When L12 TaIr3 (Pm-3m) (+1.5% isotropic strain within the (001) plane) is calculated with GGA-PBEsol, the V/N is 14.9 Å^3/atom. In experiments on unstrained TaIr3 (Pm-3m), the volume is 14.67 Å³/atom (diffraction).
When TaNb2VO10 (Pm) (+1.5% uniaxial strain along [100]) is calculated with PBE+D3(BJ), the V/N is 12.4 Å^3/atom.
When rhombohedral BiCu3S3 (R-3) (+0.8% isotropic strain within the (0001) plane) is calculated with PET-OMAD-S+D3(BJ) (machine-learned potential), the V/N is 17.3 Å^3/atom. Measurements on unstrained BiCu3S3 (P212121) find a volume of 19.26 Å³/atom (diffraction).
When cubic BaTaO3 (Pm-3m) is calculated with LDA, the V/N is 13.3 Å^3/atom.
We ran TPSS on InSb (indium antimonide) and found that its V/N is 35.9 Å^3/atom. In experiments on it, the volume is 33.98 Å³/atom (diffraction).
We ran LDA on cubic ZrNi4Zn (F-43m) (uniaxial strain ∥ [001]: +1.6%) and found that its V/N is 12.1 Å^3/atom.
We ran SevenNet-0 (machine-learned potential) on trigonal InGa2As3 (P3m1) and found that its V/N is 25.7 Å^3/atom.
When L21 Ni2MnIn is calculated with PET-OMat-S (machine-learned potential), the V/N is 13.8 Å^3/atom. Experimentally, it has a volume of 14.01 Å³/atom (diffraction).
When tetragonal Ag5FCl4 (I4/mmm) (+3% isotropic strain within the (100) plane) is calculated with GFN1-xTB (tight binding), the V/N is 22.5 Å^3/atom.
When C14 HfAl2 (-0.8% isotropic strain within the (0001) plane) is calculated with PET-MAD-S 1.6 (machine-learned potential), the V/N is 16.8 Å^3/atom.
We ran rev-vdW-DF2 on H2PtO2 (P-3m1) and found that its V/N is 8.9 Å^3/atom.
We ran GGA-PBEsol on Si (Ia-3) and found that its V/N is 18.0 Å^3/atom. Measurements on it find a volume of 18.26 Å³/atom (diffraction).
We ran GGA-PBEsol on orthorhombic ordered Ga0.6Al0.4Sb (Imm2) and found that its V/N is 28.9 Å^3/atom.
When tetragonal WZrGe2 (P4/mmm) (at a pressure of 5 GPa) is calculated with MACE-MPA-0 (machine-learned potential), the V/N is 16.8 Å^3/atom.
We ran r²SCAN on RbAu (Pm-3m) (-4.5% biaxial strain in the (001) plane) and found that its V/N is 32.8 Å^3/atom. Experiment gives unstrained RbAu (Pm-3m) a volume of 34.41 Å³/atom (293 K, diffraction).
When R8 germanium (R-3) is calculated with PET-MAD-S 1.6 (machine-learned potential), the V/N is 20.9 Å^3/atom. In the lab, Ge (Fd-3m) shows a volume of 22.63 Å³/atom (298 K, diffraction).
We ran WC on orthorhombic KYHf2S6 (Amm2) and found that its V/N is 24.1 Å^3/atom.
We ran MACE-MPA-0 (machine-learned potential) on bcc bismuth and found that its V/N is 31.4 Å^3/atom. Measurements on Bi (R-3m) find a volume of 35.39 Å³/atom (diffraction).
When Ca3ZnO4 (Pm-3m) is calculated with GGA-PBE, the V/N is 13.3 Å^3/atom.
When rhombohedral YZnFeO4 (R3m) is calculated with GGA-PBEsol, the V/N is 12.2 Å^3/atom.
When RuCoAs (Pnma) is calculated with GGA-PBE, the V/N is 13.1 Å^3/atom.
We ran SevenNet-l3i5 (machine-learned potential) on trigonal ordered MgSe0.25Te0.75 (P3m1) and found that its V/N is 32.5 Å^3/atom.
We ran GGA-PBE on trigonal Ta2NbC3 (P-3m1) and found that its V/N is 11.2 Å^3/atom.
We ran rigid-ion Morse (force field) on monoclinic ordered Ge0.25Si0.75O2 (C2) (uniaxial strain ∥ [010]: -2.4%) and found that its V/N is 14.1 Å^3/atom.
When tetragonal Zr4CN2 (I4/mmm) is calculated with SevenNet-0 (machine-learned potential), the V/N is 14.5 Å^3/atom.
When monoclinic ordered Sb2S1.5Te1.5 (C2/m) (-1.5% isotropic strain within the (100) plane) is calculated with PBE+D3(BJ), the V/N is 27.8 Å^3/atom.
We ran GGA-PBEsol on orthorhombic TaNb2P3 (Fdd2) (+1.5% isotropic strain within the (001) plane) and found that its V/N is 15.8 Å^3/atom.
When hexagonal Ta3Te2Se (P-6m2) is calculated with GGA-PBEsol, the V/N is 19.1 Å^3/atom.
We ran SevenNet-l3i5 (machine-learned potential) on Pb2FeTaO6 (Fm-3m) (+3% uniaxial strain along [111]) (remark: not the ground state) and found that its V/N is 13.3 Å^3/atom.
We ran GGA-PBEsol on Zr2InC MAX phase (+1.5% isotropic strain within the (0001) plane) and found that its V/N is 18.2 Å^3/atom.
When MgZnTe2 (Cm) is calculated with PBE+D3, the V/N is 31.2 Å^3/atom.
We ran GGA-PBEsol on InAlPSb (Pmm2) (+2.25% uniaxial strain along [100]) and found that its V/N is 27.2 Å^3/atom.